| formula | symmetry | case | method | remark | volume per atom [Å³ per atom] | expt. |
|---|---|---|---|---|---|---|
| ScInSe2O8 | P-3m1, #164 | - | MACE-MPA-0 (machine-learned potential) | - | 18 | - |
| Ir7Al3 | C2/m, #12 | - | DFT-PBEsol | - | 14 | - |
| W5V3 | Cmmm, #65 | - | DFT-PBEsol | - | 15 | - |
| SrPtSn2Ge | I4mm, #107 | - | SG4 | - | 24 | - |
| La2Zr2O7 (lanthanum zirconium oxide) | Fd-3m, #227 | P = 6 GPa | HSE12 | - | 14 | La2Zr2O7 (Fd-3m) at ambient pressure: volume 14.26 Å³/atom (diffraction) |
| In4Ga3P3As4 | R3m | at 3 GPa | DFT (r2SCAN) | - | 24 | - |
| Pb4Sn3Se2Te5 | R3m, #160 | (0001) in-plane biaxial strain of -0.75% | DFT (r2SCAN) | - | 32 | - |
| thortveitite-type indium digermanate | - | (100) in-plane biaxial strain of -3.6% | vdW-DF-cx | - | 13 | unstrained In2Ge2O7 (C2/m): volume 12.73 Å³/atom (300 K, diffraction) |
| NiPdZn10 | Imm2, #44 | ε_[010] = +1.5%, uniaxial | MACE-MPA-0 (machine-learned potential) | - | 14 | - |
| SrY2H8 | P4/mmm, #123 | - | vdW-DF-C09 | - | 14 | - |
| FeCuSi | Cmcm, #63 | P = 4 GPa | SevenNet-l3i5 (machine-learned potential) | - | 12 | - |
| Zr3ZnIn2 | P4/mmm, #123 | - | DFT (LDA) | - | 19 | - |
| TiSOCl6 | P-1, #2 | - | PET-OMAD-S+D3(BJ) (machine-learned potential) | - | 23 | - |
| Hf2RuPdAs2 | I-42d | - | PET-MAD-S 1.6 (machine-learned potential) | - | 19 | - |
| NaNbS3 | Amm2, #38 | - | PET-OMAD-S (machine-learned potential) | - | 22 | - |
| Ru6Cd5P | Immm, #71 | - | hybrid DFT (HSE06) | doubtful | 16 | - |
| ordered Ba0.5Sr0.5Bi2O6 | C2/m, #12 | - | DFT-PBEsol | - | 17 | - |
| WMo2S2Se4 | Cm, #8 | (001) in-plane biaxial strain of -2.4% | GFN1-xTB (tight binding) | doubtful: it relaxed to a cell whose proportions differ from the given one's by over 8% | 18 | - |
| BaMg2Ge2 | I4/mmm, #139 | - | DFT (r2SCAN) | - | 25 | volume 24.71 Å³/atom (diffraction) |
| MnIrO4 | P2/m | -1% biaxial strain in the (100) plane | rVV10 | - | 11 | - |
| Cu2HgSiSeTe3 | P1, #1 | - | DFT (r2SCAN) | - | 27 | - |
| BaSc2FeO6 | R-3, #148 | - | DFT (r2SCAN) | - | 13 | - |
| Cu2CdGeSe2Te2 | C2, #5 | (010) in-plane biaxial strain of -1.6% | GAM | - | 28 | - |
| ordered InP0.5As0.25Sb0.25 | P3m1, #156 | - | DFT (r2SCAN) | - | 29 | - |
| CdGeTe | P3m1, #156 | - | DFT (LDA) | - | 24 | - |
| WAu5 | Cmmm, #65 | - | TM | - | 17 | - |
| CoPd | R-3m, #166 | P = 10 GPa | DFT-PBEsol | - | 12 | - |
| Ti3Sn | Pmmn | +2% uniaxial strain along [001] | DFT-PBEsol | - | 18 | - |
| InB7N8 | Imm2, #44 | - | r²SCAN+D3(BJ) | - | 10 | - |
| Sc5Ag4In | P4/mmm, #123 | (001) in-plane biaxial strain of +1.5% | DFT-PBEsol | - | 20 | - |
| Ba4Pt | Pm-3m, #221 | - | DFT (r2SCAN) | doubtful | 52 | - |
| CuAgZnBr4 | P1 | P1 order with 67% unlike pairs | DFT-PBEsol | - | 27 | - |